Computed values

At the DFT-r2SCAN level, CaO2 [Immm] shows a length of lattice vector a of 4.008 Å, a lattice parameter b of 4.185 Å, a length of lattice vector c of 4.581 Å, a crystal density of 3.115 g cm⁻³, an avg. NN distance rNN of 1.805 Å and a minimum distance from O to its nearest neighbors of 1.502 Å. Measurements on CaO2 (I4/mmm) find a density of 3.23 g/cm³.

At the DFT-r2SCAN level, orthorhombic Ca₃SiO [Imma] shows a length of lattice vector a of 6.651 Å, a lattice parameter b of 9.409 Å, a length of lattice vector c of 6.676 Å, a crystal density of 2.613 g cm⁻³, an avg. NN distance rNN of 2.509 Å and an average nearest-neighbor distance around Ca (CN = 2) of 2.364 Å. Experimentally, it has a = 6.668, b = 9.43, c = 6.668 Å (single crystal, 295 K, single-crystal XRD, on the paper's own axes).

According to DFT-r2SCAN, MgZrN2 [R-3m] (at 5 GPa) has a length of lattice vector a of 3.189 Å, a length of lattice vector c of 15.21 Å, a crystal density of 5.339 g cm⁻³, an avg. NN distance rNN of 2.223 Å, a minimum distance from N to its nearest neighbors of 2.210 Å and a longest N bond length in the first coordination shell of 2.261 Å.

At the DFT-r2SCAN level, triclinic GaB₄As₃PSb [P1] (-2.4% uniaxial strain along [100]) shows a length of lattice vector a of 4.902 Å, a lattice parameter b of 6.108 Å, a length of lattice vector c of 6.121 Å, a crystal density of 5.279 g cm⁻³, an avg. NN distance rNN of 2.081 Å and a minimum distance from B to its nearest neighbors of 1.978 Å.

According to r2SCAN+D3(BJ), trigonal hafnium tin sulfide HfSnS₄ [P3m1] (-0.75% biaxial strain in the (0001) plane) has a length of lattice vector a of 3.612 Å, a length of lattice vector c of 11.94 Å, a crystal density of 5.238 g cm⁻³, an avg. NN distance rNN of 2.544 Å, a minimum distance from S to its nearest neighbors of 2.532 Å and a longest S bond length in the first coordination shell of 2.556 Å.

At the DFT-r2SCAN level, Rb2AuCuSe2 [C2/m] (+2% uniaxial strain along [001]) shows a length of lattice vector a of 15.18 Å, a lattice parameter b of 5.105 Å, a length of lattice vector c of 5.366 Å, a crystal density of 4.707 g cm⁻³, an avg. NN distance rNN of 2.702 Å and a minimum distance from Rb to its nearest neighbors of 3.463 Å.

At the DFT-r2SCAN level, triclinic ordered CaAs₀.₂₅P₂.₇₅ [P1] (-2% biaxial strain in the (100) plane) shows a length of lattice vector a of 5.889 Å, a lattice parameter b of 7.654 Å, a length of lattice vector c of 8.179 Å, a crystal density of 2.741 g cm⁻³, an avg. NN distance rNN of 2.384 Å and a minimum distance from Ca to its nearest neighbors of 2.928 Å.

At the DFT-r2SCAN level, zinc-blende CdS [F-43m] (+2% biaxial strain in the (111) plane) shows a length of lattice vector a of 5.927 Å, a crystal density of 4.613 g cm⁻³, an avg. NN distance rNN of 2.557 Å, a minimum distance from S to its nearest neighbors of 2.557 Å, a longest S bond length in the first coordination shell of 2.571 Å and a strain component in the direction normal to (111) of -1.817 %. Measurements on unstrained CdS (cubic, F-43m) find a = 5.811 Å (powder) and a density of 4.82 g/cm³.

At the DFT-r2SCAN level, monoclinic Ca₂N₂S [C2/c] (+1.6% uniaxial strain along [010]) shows a length of lattice vector a of 13.64 Å, a lattice parameter b of 3.986 Å, a length of lattice vector c of 6.711 Å, a crystal density of 2.653 g cm⁻³, an avg. NN distance rNN of 1.997 Å and a minimum distance from Ca to its nearest neighbors of 2.356 Å.

According to DFT-HSE06, tetragonal lanthanum iron aluminum oxide La₂FeAlO₆ [I4/m] (remark: not the ground state) has a length of lattice vector a of 5.430 Å, a length of lattice vector c of 7.759 Å, a crystal density of 6.629 g cm⁻³, an avg. NN distance rNN of 2.026 Å, a minimum distance from Fe to its nearest neighbors of 1.987 Å and a longest Fe bond length in the first coordination shell of 2.004 Å.

According to DFT-r2SCAN, hexagonal sodium diselenide (NaSe) [P6₃/mmc] has a length of lattice vector a of 4.652 Å, a length of lattice vector c of 10.76 Å, a crystal density of 3.360 g cm⁻³ and an avg. NN distance rNN of 2.725 Å. As measured, it has a = 4.685, c = 10.53 Å (X-ray rotation and powder photographs) and a density of 3.35 g/cm³ (Li2O2 type).

At the DFT-r2SCAN level, zinc-blende GaP [F-43m] shows a length of lattice vector a of 5.448 Å, a crystal density of 4.135 g cm⁻³, an avg. NN distance rNN of 2.359 Å and a shortest distance between gallium and a neighbouring atom of 2.359 Å. In the lab, GaP (F-43m) shows a = 5.451 Å (zincblende, 300 K) and a density of 4.13 g/cm³ (zincblende, 300 K).

At the DFT-HSE06 level, rhombohedral CdZn₃Se₂Te₂ [R3m] shows a length of lattice vector a of 4.253 Å, a length of lattice vector c of 42.12 Å, a crystal density of 5.449 g cm⁻³, an avg. NN distance rNN of 2.566 Å, a minimum distance from Te to its nearest neighbors of 2.631 Å and a longest Te bond length in the first coordination shell of 2.753 Å.

At the DFT-r2SCAN level, rhombohedral HfSi₅C₆ [R3] (+3% biaxial strain in the (0001) plane) shows a length of lattice vector a of 5.696 Å, a length of lattice vector c of 14.92 Å, a crystal density of 4.646 g cm⁻³, an avg. NN distance rNN of 1.921 Å, a minimum distance from Si to its nearest neighbors of 1.879 Å and a longest Si bond length in the first coordination shell of 2.062 Å.

At the DFT-r2SCAN level, orthorhombic barium silver oxide BaAgO₂ [Cmmm] shows a length of lattice vector a of 6.040 Å, a lattice parameter b of 6.043 Å, a length of lattice vector c of 3.670 Å, a crystal density of 6.872 g cm⁻³, an avg. NN distance rNN of 2.306 Å and an average nearest-neighbor distance around Ag (CN = 4) of 2.136 Å.

At the DFT-r2SCAN level, Rb2TeS2 [Cmc21] (+3% biaxial strain in the (001) plane) shows a length of lattice vector a of 7.952 Å, a lattice parameter b of 11.12 Å, a length of lattice vector c of 7.793 Å, a crystal density of 3.495 g cm⁻³, an avg. NN distance rNN of 2.836 Å and a minimum distance from Rb to its nearest neighbors of 3.447 Å.

According to DFT-r2SCAN, CdHgSTe [Pmm2] has a length of lattice vector a of 4.436 Å, a lattice parameter b of 4.439 Å, a length of lattice vector c of 12.25 Å, a crystal density of 6.506 g cm⁻³ and an avg. NN distance rNN of 2.670 Å.

At the DFT-r2SCAN level, HfPdAgAl [F-43m] (at 5 GPa) shows a length of lattice vector a of 6.400 Å, a crystal density of 10.63 g cm⁻³, an avg. NN distance rNN of 2.771 Å, a minimum distance from Hf to its nearest neighbors of 2.771 Å, a longest Hf bond length in the first coordination shell of 2.771 Å and a ΔV/V of -3.045 %.

According to DFT-r2SCAN, hexagonal iron germanide [P6/mmm] has a length of lattice vector a of 4.992 Å, a length of lattice vector c of 4.122 Å, a crystal density of 7.194 g cm⁻³ and an avg. NN distance rNN of 2.502 Å. In experiments on it, a = 5.002, c = 4.055 Å.

At the DFT-r2SCAN level, orthorhombic dipotassium ditelluride (KTe) [Pbam] (-0.8% biaxial strain in the (001) plane) shows a length of lattice vector a of 5.579 Å, a lattice parameter b of 10.74 Å, a length of lattice vector c of 4.757 Å, a crystal density of 3.886 g cm⁻³, an avg. NN distance rNN of 3.155 Å and a minimum distance from Te to its nearest neighbors of 2.853 Å.

At the DFT-r2SCAN level, tetragonal Sr₂Mg₂SiGe [P4mm] shows a length of lattice vector a of 4.544 Å, a length of lattice vector c of 7.553 Å, a crystal density of 3.456 g cm⁻³ and an avg. NN distance rNN of 2.979 Å.

At the DFT-PBEsol level, monoclinic Ag₂Zn₂TeO₆ [C2/m] (at 4 GPa) shows a length of lattice vector a of 5.263 Å, a lattice parameter b of 9.067 Å, a length of lattice vector c of 6.019 Å, a crystal density of 6.592 g cm⁻³, an avg. NN distance rNN of 1.993 Å and a minimum distance from Ag to its nearest neighbors of 2.090 Å.

According to DFT-PBEsol, hexagonal nickel gallium oxide NiGaO₃ [P6₃/mmc] has a length of lattice vector a of 3.133 Å, a length of lattice vector c of 11.59 Å, a crystal density of 5.945 g cm⁻³ and an avg. NN distance rNN of 1.928 Å.

According to r2SCAN+rVV10, monoclinic Pd₂GeO₆ [C2/m] has a length of lattice vector a of 12.23 Å, a lattice parameter b of 2.971 Å, a length of lattice vector c of 5.565 Å, a crystal density of 6.307 g cm⁻³, an avg. NN distance rNN of 1.951 Å and a lattice parameter β (conventional cell) of 96.67 °.